Computed values

r2SCAN run on calcium rhodium oxide (Ca₂RhO₄) (space group Cmce) finished: D(E) averaged from about 0.4 eV below to about 0.4 eV above E_F = 0.380 states/eV per atom, spin polarization near the Fermi level = -60.28 %, highest spin moment of any atom = 0.621 Bohr magnetons
r2SCAN run on Na-Au compound NaAu₂ (space group Fd3̄m), -1.5% biaxial strain parallel to (001), zero out-of-plane strain finished: density of states at the Fermi energy = 0.219 states/eV per atom, strain energy per atom = 5.391 meV per atom, mean in-plane stress σ_∥ (positive = tensile) = -2.991 GPa
PBEsol run on Ag₂PbSiO₄ (space group P3̄m1), P = 4 GPa finished: D(E) averaged from about 0.2 eV below to about 0.2 eV above E_F = 0.221 states/eV per atom
PBEsol run on ordered CdS₀.₅Se₀.₅ (space group P4/mmm), (001) in-plane biaxial strain of -1% finished: average volume per atom = 20.8 Å³ per atom
MACE-MPA-0 (machine-learned potential) run on Na₂Li₂OTe (space group R3m) finished: average volume per atom = 20.0 Å³ per atom
PBEsol run on In4AsPN2 (space group P-42m) finished: length of lattice vector a = 5.483 Å, unit cell dimension c = 5.476 Å, crystallographic density D_x = 5.984 g/cm3, ⟨d_NN⟩ = 2.310 Å
PBE run on Ru-Co-Al compound RuCoAl₂ (space group P4/mmm) finished: C13 = 132.1 GPa, C33 = 317.4 GPa, C44 = 123.7 GPa, free-carrier plasma energy averaged over all directions = 5.080 eV, ω_p (basal plane) = 5.226 eV, c-axis Drude plasma frequency = 4.775 eV
PET-MAD-S 1.6 (machine-learned potential) run on D022 TaAl₃ finished: average volume per atom = 15.6 Å³ per atom [measured: volume = 15.75 Å³/atom (293 K, diffraction)]
PBEsol run on NbMoO5 (space group Amm2) finished: average volume per atom = 13.4 Å³ per atom
r2SCAN run on HfTi2Nb2N5 (space group R3m) finished: D(E) averaged from about 0.2 eV below to about 0.2 eV above E_F = 0.368 states/eV per atom
PBE run on ordered Sc₀.₅Ga₀.₅N (space group P3̄m1) finished: calculated E_g^dir = 1.006 eV
LDA run on mercury aluminum telluride (HgAl₂Te₄) (space group I4̄) finished: formation energy from the elements = -0.39 eV atom⁻¹
GFN1-xTB (tight binding) run on luzonite-type InGa3P4 (space group P-43m) finished: average volume per atom = 23.1 Å³ per atom
PBE run on Ru-Pt-Ni compound Ru₂PtNi (space group P2/m), P = 12 GPa finished: D(E) averaged from about 0.2 eV below to about 0.2 eV above E_F = 1.461 states/eV per atom, average v_F = 3.142 10⁵ m/s
PBEsol run on strontium lead titanium oxide (SrPbTi₂O₆) (space group P4/mmm), (001) in-plane biaxial strain of +0.75% finished: length of lattice vector a = 3.933 Å, unit cell dimension c = 7.776 Å, crystallographic density D_x = 6.716 g/cm3, ⟨d_NN⟩ = 2.114 Å, minimum distance from Pb to its nearest neighbors = 2.781 Å, maximum first-shell Pb–neighbour separation r_max = 2.793 Å
PBE0 run on TaVO5 (space group Cmcm), at 4 GPa finished: calculated VBM–CBM gap = 3.29 eV